{"compound": "RbZn₄As₃", "space_group": "P4/mmm, tetragonal", "system": "uniaxially strained by -1.6% along [110]", "method": "PBEsol+D3(BJ)", "mean atomic volume [Å3/atom]": 20.5, "experimental value": "unstrained RbZn4As3 (P4/mmm): volume 22.52 Å³/atom (200 K, diffraction)"}
{"compound": "ZrHfO₄", "space_group": "P4/mmm, tetragonal", "system": "P = 5 GPa", "method": "MACE-MPA-0 (machine-learned potential)", "mean atomic volume [Å3/atom]": 10.9}
{"compound": "hexagonal WN", "space_group": "P6̄m2, hexagonal", "system": "uniaxially strained by -1.5% along [112̄0]", "method": "DFT (PBEsol)", "mean atomic volume [Å3/atom]": 10.0, "experimental value": "unstrained WN (P-6m2): volume 10.23 Å³/atom (diffraction)"}
{"compound": "SnC₂O₆", "space_group": "C2, monoclinic", "method": "MACE-MPA-0 (machine-learned potential)", "mean atomic volume [Å3/atom]": 10.7}
{"compound": "Mg₅Zn₃S₄Se₄", "space_group": "Cm, monoclinic", "method": "PET-MAD-S 1.6 (machine-learned potential)", "mean atomic volume [Å3/atom]": 23.2}
{"compound": "Ti₃Ta₅C₄", "space_group": "P3m1, trigonal", "method": "DFT (PBE)", "mean atomic volume [Å3/atom]": 13.5}
{"compound": "NiSnTa₂O₈", "space_group": "C2/m, monoclinic", "method": "DFT (PBE)", "mean atomic volume [Å3/atom]": 14.1}
{"compound": "CsKY2Cd2N4", "space_group": "I-42m", "method": "PET-MAD-S 1.6 (machine-learned potential)", "mean atomic volume [Å3/atom]": 23.9}
{"compound": "TiVO₄", "space_group": "Cm, monoclinic", "system": "(010) biaxial strain, ε = +1.2%", "method": "MACE-MPA-0 (machine-learned potential)", "mean atomic volume [Å3/atom]": 12.4}
{"compound": "Zr2AlC MAX phase", "space_group": "P63/mmc", "system": "at 3 GPa", "method": "DFT (LDA)", "mean atomic volume [Å3/atom]": 16.4}
{"compound": "In₂MnFeO₆", "space_group": "R3, rhombohedral", "method": "DFT (PBE)", "remark": "not the ground state", "mean atomic volume [Å3/atom]": 11.4}
{"compound": "cubic InN", "system": "(001) biaxial strain, ε = -1%", "method": "GFN1-xTB (tight binding)", "mean atomic volume [Å3/atom]": 17.3, "experimental value": "unstrained InN (P63mc): volume 15.39 Å³/atom (diffraction)"}